C14H18N4O4S2 (P-1): theory against experiment

Volume
- measured: 10.50 Å³/atom (129 K, diffraction)
- calculated, r2SCAN+rVV10: 10.02 Å³/atom